Calculated properties

CoNiAl (space group P3̄m1) by DFT-r2SCAN -> energy of formation -0.39 eV per atom
TlVF6 (space group R-3) by HSE06 under pressure (with r²SCAN's cells and pressures) -> least direct HSE06 gap's slope with the logarithm of the volume 5.92 eV
HfSnCl6 (space group P-31c) by r²SCAN+rVV10 -> energy of formation -1.79 eV per atom
YScPd (space group P-62m) by DFT-PBE -> net moment 0.00 μB per atom
Ba₂CrOsO₆ (space group P3̄m1) by r²SCAN+U -> volume 13.2 Å³ per atom
Tl2HgSnTe4 (space group I-42m) by DFT-r2SCAN -> electronic permittivity by r2SCAN 13.74
Li₇W₄N₈ (space group R3̄m) by DFT-r2SCAN -> net moment 0.00 μB per atom
MgZn₃Te₄ (space group I4̄2m) by DFT-r2SCAN -> calculated least direct gap 1.98 eV [measured: MgZn3Te4 (alloy, F-43m): band gap 2.4 eV (UV-vis-NIR transmittance)]
SrEuHf₂O₆ (space group Cmmm) by DFT-r2SCAN (remark: the magnetic order is undecided) -> net moment 0.00 μB per atom
Pd₆As₂Se₁₁ (space group P1) by DFT-r2SCAN -> density 5.62 g/cm³, cohesive energy 3.35 eV/atom
HgMn₄Te₄ (space group I4/mmm), transition: Néel by r²SCAN linear response -> Curie-Weiss temperature by linear response -1840 K, magnon bandwidth by linear response 114 meV, magnon speed by linear response 34.4 km/s
Li₂CuN (space group C2/m) by DFT-HSE06 -> energy of formation -0.29 eV per atom